{"compound": "pyrite FeS2", "space_group": "Pa-3", "method": "HSE06", "calculated least direct gap [eV]": 2.23}
{"compound": "Tl4TiS4", "space_group": "Cc", "method": "PBE", "calculated least direct gap [eV]": 2.53}
{"compound": "CsKP3", "space_group": "Fmmm", "method": "LAK", "calculated least direct gap [eV]": 1.13}
{"compound": "LiSbS2", "space_group": "Cc", "method": "HSE06", "calculated least direct gap [eV]": 0.42}
{"compound": "RbNaCu4P2", "space_group": "R3m", "method": "HSE06", "calculated least direct gap [eV]": 2.00, "density [g/cm³]": 3.52, "energy above competing phases [meV/atom]": 38}
{"compound": "AgNiF3", "space_group": "I4/mcm", "method": "r2SCAN", "calculated least direct gap [eV]": 2.11}
{"compound": "Ca2Ti2O5Cl2", "space_group": "I4/mmm", "method": "HSE06", "calculated least direct gap [eV]": 4.33}
{"compound": "Na2Cu4S3", "space_group": "P-31m", "method": "HSE06", "calculated least direct gap [eV]": 0.83}
{"compound": "K2Pb2TeSe2", "space_group": "Fdd2", "method": "HSE06", "calculated least direct gap [eV]": 2.27}
{"compound": "RbHoO2", "space_group": "R-3m", "method": "HSE06", "remark": "4f levels left out", "calculated least direct gap [eV]": 5.28}
{"compound": "RbNiO2", "space_group": "Pmmn", "method": "HSE06", "calculated least direct gap [eV]": 2.40}
{"compound": "RbIn4I5", "space_group": "P4/mmm", "method": "HSE06", "calculated least direct gap [eV]": 2.10}
{"compound": "Ba2AsP5", "space_group": "P1", "method": "HSE06", "calculated least direct gap [eV]": 1.34}
{"compound": "NaCu(CN)2", "space_group": "P3m1", "method": "HSE06", "calculated least direct gap [eV]": 3.79}
{"compound": "Li2ThTc2O7", "space_group": "I4/mmm", "method": "r2SCAN", "calculated least direct gap [eV]": 1.57}
{"compound": "LiBiO2", "space_group": "Ibam", "method": "r²SCANh", "calculated least direct gap [eV]": 3.47, "calculated band gap with spin-orbit coupling [eV]": 3.24, "density [g/cm³]": 7.04, "energy above competing phases [meV/atom]": 13}
{"compound": "YAg2BiSe4", "space_group": "C2/m", "method": "HSE06", "calculated least direct gap [eV]": 1.58}
{"compound": "BaSeS", "space_group": "Cc", "method": "HSE06", "calculated least direct gap [eV]": 2.21}
{"compound": "marcasite-type OsTe2", "method": "HSE06", "calculated least direct gap [eV]": 1.58}
{"compound": "BPS4", "space_group": "I222", "method": "HSE06", "calculated least direct gap [eV]": 3.27, "measured": "BPS4 (alloy, Ibam): band gap = 3.3 eV (UV-vis-NIR spectroscopy)"}
{"compound": "CsSbBr6", "space_group": "C2/c", "method": "HSE06", "calculated least direct gap [eV]": 2.06}
{"compound": "ReAlSi", "space_group": "I4mm", "method": "HSE06", "calculated least direct gap [eV]": 1.40}
{"compound": "Mn(NH3)O", "space_group": "P2_1/m", "method": "r²SCAN+rVV10", "calculated least direct gap [eV]": 1.57}
{"compound": "ZrCl3", "space_group": "P3_112", "method": "r²SCAN+rVV10", "calculated least direct gap [eV]": 0.72}